I2O5 (Fdd2) | DFT-HSE06 | calculated minimum direct band gap: 4.85 eV
CuLaSe2 (P21/c) | r2SCAN+rVV10 | calculated density: 6.52 g/cm3 | E_hull (compound itself excluded from the hull): -13 meV atom⁻¹ | cohesive energy Ec: 4.99 eV/atom [lab value: density = 6.65 g/cm³ (monoclinic, X-ray)]
K3O3Rh (P-1) | DFT-r2SCAN | magnetic moment per atom: 0.00 μB/atom
K2NaS3 (Amm2) | r2SCAN+rVV10 | volume: 27.2 Å³ per atom
LuNiO3 (Pnma) | r2SCAN+rVV10 | largest site-resolved magnetic moment: 1.32 μ_B | magnetization: 0.23 T | energy by which FM order is favored over the best competing order: 13 meV per magnetic atom [lab value: ordered moment = 1.4 μB (for Ni, the larger of two Ni sites' moments, at 2 K, by neutron diffraction, on a powder)]
BiCuGeY2 (P63/mmc) | DFT-r2SCAN | calculated density: 7.29 g/cm3 | E_hull (compound itself excluded from the hull): 25 meV atom⁻¹ | cohesive energy Ec: 4.55 eV/atom | total DOS at the Fermi energy: 0.21 per eV per atom
CoLaO3 (P-1) | DFT-HSE06 | Eg (HSE06): 2.74 eV [lab value: CoLaO3 (R-3c): band gap = 0.3 eV]
GaLiMg4O6 (C2/m) | the Bethe-Salpeter equation (on r2SCAN's bands) | lowest singlet exciton binding energy from the Bethe–Salpeter equation: 0.508 eV